{"compound": "ZrNi4Sb", "space_group": "F-43m, #216", "method": "PET-OMat-S (machine-learned potential)", "volume [Å³/atom]": 14}
{"compound": "Zn3SSeTe", "space_group": "Imm2, #44", "system": "-3% [010] uniaxial strain", "method": "r2SCAN meta-GGA", "volume [Å³/atom]": 23}
{"compound": "CsHSe", "space_group": "P21/m, #11", "method": "vdW-DF2", "volume [Å³/atom]": 36}
{"compound": "Sr2MgPd4Sb3", "space_group": "P-4m2, #115", "system": "ε_biax = +3.6% in the (100) plane", "method": "DFT (PBEsol)", "volume [Å³/atom]": 23}
{"compound": "Mg2Sb2O7", "space_group": "P-1, #2", "method": "DFT (PBEsol)", "volume [Å³/atom]": 12}
{"compound": "Fe5Co2Ni", "space_group": "I4/mmm, #139", "system": "ε_biax = -1% in the (001) plane", "method": "EAM (force field)", "volume [Å³/atom]": 11}
{"compound": "Zr4AuAsO2", "space_group": "P-6m2, #187", "method": "r2SCAN meta-GGA", "volume [Å³/atom]": 16}
{"compound": "TaW5Mo4", "space_group": "P4/mmm, #123", "system": "ε_biax = -1.5% in the (001) plane", "method": "EAM (force field)", "volume [Å³/atom]": 16}
{"compound": "RuFe2AlC", "space_group": "P4/mmm, #123", "system": "parallel magnetic moments", "method": "DFT (PBEsol)", "volume [Å³/atom]": 11}
{"compound": "MoCrSb4", "space_group": "Cm, #8", "system": "ε_biax = -1.2% in the (001) plane", "method": "PET-OMat-S (machine-learned potential)", "volume [Å³/atom]": 21}
{"compound": "Au2Cu", "space_group": "Cmcm, #63", "system": "ε_biax = -1% in the (001) plane", "method": "r2SCAN meta-GGA", "volume [Å³/atom]": 16}
{"compound": "Au8Zn2Ga", "space_group": "C2/m, #12", "method": "HSE06 hybrid DFT", "volume [Å³/atom]": 17}
{"compound": "Mo2SSe2Te", "space_group": "P3m1, #156", "system": "ε_biax = +3% in the (0001) plane", "method": "r²SCAN+rVV10", "volume [Å³/atom]": 22}
{"compound": "monoclinic iron(III) niobate", "space_group": "P2/c, #13", "system": "ε_biax = +1% in the (001) plane", "measured": "unstrained FeNbO4 (P2/c): volume 10.82 Å³/atom (diffraction)", "method": "DFT (PBEsol)", "volume [Å³/atom]": 11}
{"compound": "LiMnAs", "space_group": "P4/nmm", "measured": "volume 18.72 Å³/atom (diffraction)", "method": "PET-OMat-S (machine-learned potential)", "volume [Å³/atom]": 16}
{"compound": "rock-salt LaN", "space_group": "Fm-3m", "measured": "volume 18.30 Å³/atom (diffraction)", "method": "r2SCAN meta-GGA", "volume [Å³/atom]": 19}